We ran DFT (PBEsol) on Ho5In3 (#140) and found that its formation enthalpy is -0.39 eV atom⁻¹.
When SrAg2SiS4 (#121) (gap: HSE06, wavelength: 589, thickness: 500) is calculated with r2SCAN+rVV10 with independent particles and HSE06's gap, at 589 nm, the refractive index at 589 nm (for photon energies below the direct gap) is 2.52 and the double refraction at 589 nm (if that is longer than the direct-gap wavelength) is 0.216.
When KMg2Zn2P3 (#166) is calculated with LAK, the V/N is 21.8 Å³ per atom.
When MnVSe2 (#123) is calculated with DFT (r2SCAN), the theoretical density is 5.65 g cm⁻³, the signed distance to the hull of all other phases (positive above) is 76 meV atom⁻¹ and the E_coh is 4.16 eV atom⁻¹.
When ordered P2Br1.5Cl5.5 (#146) is calculated with r2SCAN+D4, the theoretical density is 2.29 g cm⁻³ and the signed distance to the hull of all other phases (positive above) is 48 meV atom⁻¹.
When Rb2OsO4 (#193) is calculated with DFT (r2SCAN), the formation enthalpy is -1.55 eV atom⁻¹.
When LuMgCd (#194) is calculated with DFT (r2SCAN), the magnetization M is 0.00 μ_B/atom.
When NaCa3TiO5 (#12) is calculated with DFT (r2SCAN), the maximum on-site magnetic moment is 0.63 Bohr magnetons, the μ0M is 0.00 T and the ferromagnetic stabilization energy relative to the lowest competing magnetic order is -6 meV per magnetic atom.
We ran DFT (r2SCAN) on Ba2RuO3(BO3) (#186) and found that its formation enthalpy is -2.36 eV atom⁻¹.
When ZnSiTe3 (#54) is calculated with r2SCAN+rVV10, the V/N is 32.2 Å³ per atom.
When LaFeSb2 (#129) is calculated with DFT (r2SCAN), the theoretical density is 7.15 g cm⁻³, the signed distance to the hull of all other phases (positive above) is 90 meV atom⁻¹, the E_coh is 4.11 eV atom⁻¹ and the DOS at the Fermi level is 0.39 per eV per atom.
We ran r2SCAN+rVV10 on K2LaBiSe4 (#10) and found that its decomposition energy for Se(s) loss is 1.06 eV per Se atom and its first-stage gravimetric selenium release capacity is 10.6 %.
When ZnSnF6 (#148) is calculated with DFT (r2SCAN), the theoretical density is 4.66 g cm⁻³, the signed distance to the hull of all other phases (positive above) is -78 meV atom⁻¹ and the E_coh is 3.94 eV atom⁻¹.
When ZnCl2 (#33) is calculated with r2SCAN+rVV10, the formation enthalpy is -1.42 eV atom⁻¹. As measured, ZnCl2 (Pna21) has a formation enthalpy of -415.1 kJ/mol (at 298 K).
We ran a learned potential, harmonic, on a structure that the potential relaxed and DFT didn't on RbAlSiS4 (I-4) (element: Rb) and found that its lowest zone-center optical phonon frequency (MLIP, imaginary shown as negative) is -33 cm^-1, its maximum phonon frequency at Γ from a machine-learned interatomic potential (no NAC) is 589 cm^-1, its minimum phonon frequency over cell-doubling q-points with a machine-learned interatomic potential (negative values denote imaginary frequencies) is -29 cm^-1, its largest imaginary phonon frequency from a machine-learning potential (given as negative, 0 if none) is -33 cm^-1 and its upper limit of the phonon spectrum predicted by an ML potential is 601 cm^-1.
When CoRuP (#62) (double counting: fixed, kelvin: 600) is calculated with PBEsol+DMFT at 600 K with a fixed double counting, the smaller of the magnetic-ion shares of the valence and conduction band edge states in DMFT, taken as 0 when no gap exists or a wide band sets it is 0.0 %.
We ran DFT (PBE) on Lu2Zn17 (#166) and found that its V/N is 15.8 Å³ per atom. Experiment gives it a volume of 15.85 Å³/atom (diffraction).
When MgVO2 (I41/amd) is calculated with r2SCAN+U, the V/N is 9.7 Å³ per atom.
We ran DFT (r2SCAN) on CaMg5N4 (P-3m1) and found that its magnetization M is 0.00 μ_B/atom.
When Ca2Rh2Be (#15) is calculated with DFT (r2SCAN), the formation enthalpy is -0.43 eV atom⁻¹.
We ran r2SCAN+U on Li2Mn3F12 (#2) and found that its V/N is 11.9 Å³ per atom.
We ran hybrid DFT (HSE06) on Pm6O8(O2) (#12) (remark: 4f levels left out) and found that its theoretical energy gap is 4.95 eV.
We ran DFT (r2SCAN) on V2CrB2P2 (#194) and found that its theoretical density is 5.39 g cm⁻³, its signed distance to the hull of all other phases (positive above) is 53 meV atom⁻¹, its E_coh is 5.28 eV atom⁻¹ and its DOS at the Fermi level is 0.53 per eV per atom.
We ran r2SCAN+U on CaNiO2Cl (#63) and found that its formation enthalpy is -1.92 eV atom⁻¹.